DFT results

formula; symmetry; system; functional; atomic volume [Å³ per atom]; lab value
YZrN2; P4/mmm; -; r2SCAN+D3(BJ); 13.1; -
AlCuNiZr; No. 164; -; GGA-PBEsol; 14.6; -
ZnCa3O4; No. 6; -; GGA-PBEsol; 14.9; -
AlInCaCl6; No. 149; -; r2SCAN+rVV10; 28.3; -
Sn2Rh; No. 225; biaxially strained by -2% in the (001) plane; N12; 20.7; unstrained Sn2Rh (I4/mcm): volume = 19.37 Å³/atom (diffraction)
HgTe; F-43m; -4.5% biaxial strain in the (001) plane; r2SCAN+SOC; 34.2; unstrained HgTe (F-43m): volume = 33.85 Å³/atom (diffraction)
FeSi; Pm-3m; at 9 GPa; HSE; 9.7; -
Ga2CuAuSe4; No. 121; -; GGA-PBEsol; 22.8; -
MoVTi2N2; No. 44; uniaxially strained by -1% along [001]; GGA-PBEsol; 11.6; -
Zr6Ni2ON; C2/m; -; r²SCAN; 16.1; -
Ag5Cr; No. 65; -; PET-OMat-S (machine-learned potential); 17.6; -
Pt5Rh; No. 10; -; GGA-PBEsol; 14.8; -
ordered InGaTe2.5Se0.5; No. 8; -; PET-OMat-S+D3(BJ) (machine-learned potential); 30.5; -
WVS2Te2; No. 156; -; r2SCAN+rVV10; 21.7; -
chalcopyrite-type CuPN2; -; biaxially strained by -1.6% in the (110) plane; r²SCAN; 9.4; -
CdPb3STe3; No. 160; -; HSE; 30.7; -
Zn2Mg2OTe3; No. 8; -; GGA-PBEsol; 24.1; -
Cd3Ga3Sb3SeS2; Cm; -; GGA-PBEsol; 27.2; -
AlZnRhIr; No. 216; biaxially strained by -0.8% in the (110) plane; optB88-vdW; 13.6; -
ordered In0.5Al0.25Ga0.25P0.5Sb0.5; No. 8; -; LDA; 26.5; -
PbBrI; No. 166; under 1 GPa pressure; SevenNet-0+D3(BJ) (machine-learned potential); 36.4; -
Ta2WSiC4; P3m1; -0.8% biaxial strain in the (0001) plane; OFR2; 12.7; -
SnZrHfTe6; No. 149; -; r2SCAN+D3(BJ); 31.7; -
OsLaSi3; No. 107; biaxially strained by -3% in the (001) plane; optB88-vdW; 18.1; -